* CaPt3O6 (Cmmm): evGW0 from r2SCAN smallest direct gap from eigenvalue self-consistent GW0 1.15 eV
* lithium zinc germanate (Li<sub>2</sub>ZnGeO<sub>4</sub>) (Pc, no. 7): evGW0 from r2SCAN smallest direct gap from eigenvalue self-consistent GW0 6.58 eV
* Si<sub>2</sub>Se (P2/c, no. 13): evGW0 from r2SCAN smallest direct gap from eigenvalue self-consistent GW0 2.21 eV
* CsHf<sub>2</sub>(PO<sub>4</sub>)<sub>3</sub> (R-3c, no. 167): evGW0 from r2SCAN smallest direct gap from eigenvalue self-consistent GW0 8.98 eV
* AlSiCN (P3m1): evGW0 from r2SCAN smallest direct gap from eigenvalue self-consistent GW0 6.00 eV
* Ga<sub>2</sub>GeTe (I-42d, no. 122): evGW0 from r2SCAN smallest direct gap from eigenvalue self-consistent GW0 1.25 eV
* zinc cyanamide (ZnCN<sub>2</sub>) (I-42d, no. 122): evGW0 from r2SCAN smallest direct gap from eigenvalue self-consistent GW0 6.41 eV
* brownmillerite barium indate: evGW0 from r2SCAN smallest direct gap from eigenvalue self-consistent GW0 2.74 eV [experiment: optical gap 2.94 eV (at an unstated temperature, by diffuse reflectance spectroscopy, on a polycrystal)]
* HfZrO4 (P-4m2): evGW0 from r2SCAN smallest direct gap from eigenvalue self-consistent GW0 6.72 eV
* Ba<sub>2</sub>Si<sub>5</sub>N<sub>8</sub> (Pmn2<sub>1</sub>, no. 31): evGW0 from r2SCAN smallest direct gap from eigenvalue self-consistent GW0 4.85 eV [experiment: optical gap 4.43 eV (at an unstated temperature, by diffuse reflection, on a powder)]
* CaGa<sub>2</sub>P<sub>2</sub> (P6<sub>3</sub>/mmc, no. 194): evGW0 from r2SCAN smallest direct gap from eigenvalue self-consistent GW0 1.84 eV
* wurtzite lithium chloride: evGW0 from r2SCAN smallest direct gap from eigenvalue self-consistent GW0 9.76 eV [experiment: LiCl (NaCl structure, Fm-3m): band gap 9.3 eV]
* arsenic dioxide (AsO<sub>2</sub>) (Pnma, no. 62): evGW0 from r2SCAN smallest direct gap from eigenvalue self-consistent GW0 7.28 eV
* lithium aluminum disulfide (LiAlS<sub>2</sub>) (I-42d, no. 122): evGW0 from r2SCAN smallest direct gap from eigenvalue self-consistent GW0 5.82 eV
* beryllium diphosphide (BeP<sub>2</sub>) (C2/c, no. 15): evGW0 from r2SCAN smallest direct gap from eigenvalue self-consistent GW0 1.98 eV
* Li2SiS3 (Cmc21): evGW0 from r2SCAN smallest direct gap from eigenvalue self-consistent GW0 5.63 eV